Computed values

crystal & space group & case & theory & remark & result & experiment \\
\hline
HfTa₃W₄ & P4/mmm & - & SG4 & - & DOS near EF (about ±0.2 eV) 0.923 states/eV per atom & - \\
WGaP & C2 & +1.5% biaxial strain in the (001) plane & DFT-r2SCAN & - & DOS near EF (about ±0.2 eV) 0.281 states/eV per atom; strain energy Es 5.174 meV/atom; average in-plane normal stress (+ tensile, − compressive) 3.892 GPa & - \\
NbVN₂ & Pmm2 & - & DFT-r2SCAN & - & DOS near EF (about ±0.2 eV) 0.107 states/eV per atom & - \\
PdNi₃Au₃In₃ & P3m1 & -1.6% isotropic strain within the (0001) plane & DFT-r2SCAN & - & DOS near EF (about ±0.2 eV) 0.482 states/eV per atom; strain energy Es 6.395 meV/atom; average in-plane normal stress (+ tensile, − compressive) -3.738 GPa & - \\
La₄CoAg₂ & C2/m & at a pressure of 2 GPa & vdW-DF3-opt2 & - & DOS near EF (about ±0.2 eV) 0.929 states/eV per atom & - \\
Ba₂AgPd₃Zn₄ & C222 & - & DFT-PBEsol & - & DOS near EF (about ±0.2 eV) 0.483 states/eV per atom & - \\
CsCl-type InLa & Pm-3m & on the lattice of MgLa & r²SCAN+SOC & - & DOS near EF (about ±0.2 eV) 0.471 states/eV per atom; average Fermi velocity 4.116 10⁵ m/s & - \\
YLi₂Sn₂ & P4/nmm & - & DFT-PBEsol & doubtful & DOS near EF (about ±0.2 eV) 0.373 states/eV per atom & - \\
V3NbMn2 & P4/mmm & - & SCAN+rVV10 & - & DOS near EF (about ±0.2 eV) 0.656 states/eV per atom & - \\
Sc₂MnCuC & P4/mmm & - & DFT (LDA) & not the ground state & DOS near EF (about ±0.2 eV) 0.908 states/eV per atom; maximum spin magnetic moment on a single atom 0.000 μB; spin polarisation near the Fermi level -38.06 % & - \\
tetragonal BaCoS2 & P4/nmm & - & WC & - & DOS near EF (about ±0.2 eV) 0.964 states/eV per atom; spin polarisation near the Fermi level -45.78 %; maximum spin magnetic moment on a single atom 1.470 μB & ordered moment 3 μB (for Co, roughly, by neutron diffraction, on a powder) \\
Zr₄MoN₄ & I4/m & +0.75% isotropic strain within the (001) plane & DFT-PBEsol & - & DOS near EF (about ±0.2 eV) 0.251 states/eV per atom; strain energy Es 2.589 meV/atom; average in-plane normal stress (+ tensile, − compressive) 4.449 GPa & - \\
ZrNbGe & P4/nmm & - & MS2 & - & DOS near EF (about ±0.2 eV) 0.403 states/eV per atom & - \\
VMoNbS₆ & Cm & - & rev-vdW-DF2 & - & DOS near EF (about ±0.2 eV) 0.424 states/eV per atom & - \\
Al₂V₃Mo₂ & C2/m & in the Hf₂V₃Mo₂ lattice & HSE12s & doubtful: a control may not isolate what it is meant to, or may not be quite as described & DOS near EF (about ±0.2 eV) 0.596 states/eV per atom & - \\
Pt3Ag5 & Cmmm & - & r²SCAN+SOC & - & DOS near EF (about ±0.2 eV) 0.464 states/eV per atom & - \\
TaPt2Se3Te3 & P3m1 & - & DFT (LDA) & - & DOS near EF (about ±0.2 eV) 0.468 states/eV per atom & - \\
Sr₂Au₃AlPb₄ & P4̄m2 & in the Sr₂Au₃AlGe₄ lattice & DFT-PBEsol & - & DOS near EF (about ±0.2 eV) 0.322 states/eV per atom & - \\
Mg7Sn & Fm-3m & +3% biaxial strain in the (001) plane, other dimensions held & SOGGA11 & - & DOS near EF (about ±0.2 eV) 0.434 states/eV per atom; strain energy Es 9.748 meV/atom; average in-plane normal stress (+ tensile, − compressive) 2.029 GPa & - \\
Ti₃Au₅ & P4/mmm & - & rSCAN & - & DOS near EF (about ±0.2 eV) 0.614 states/eV per atom; spin polarisation near the Fermi level 24.29 %; maximum spin magnetic moment on a single atom 0.763 μB & - \\
AlB2-type chromium diboride & P6/mmm & +1.5% isotropic strain within the (0001) plane & PBEsol+SOC & - & DOS near EF (about ±0.2 eV) 0.847 states/eV per atom; maximum spin magnetic moment on a single atom 0.342 μB; maximum absolute m_orb over all atomic sites 0.015 μB & unstrained CrB2 (hexagonal C32 (AlB2-type), P6/mmm): ordered moment 0.5 μB (single crystal, for Cr, neutron scattering) \\
PtTe & R-3m & +1.5% shear strain between [11-20] and [1-100] & r²SCAN+D3(BJ) & - & DOS near EF (about ±0.2 eV) 0.439 states/eV per atom; average Fermi velocity 8.414 10⁵ m/s; strain energy Es 0.646 meV/atom; shear component of the stress tensor 0.599 GPa & - \\
Hf₂Ni₃CuGa₂ & P3m1 & +1.5% strain along [0001], no Poisson relaxation & DFT-PBEsol & - & DOS near EF (about ±0.2 eV) 0.461 states/eV per atom; strain energy Es 2.691 meV/atom; σ_uniaxial (tensile > 0) 4.079 GPa & - \\
Cd₃SbI₃ & Pm3̄m & - & sX-LDA & - & DOS near EF (about ±0.2 eV) 0.194 states/eV per atom & - \\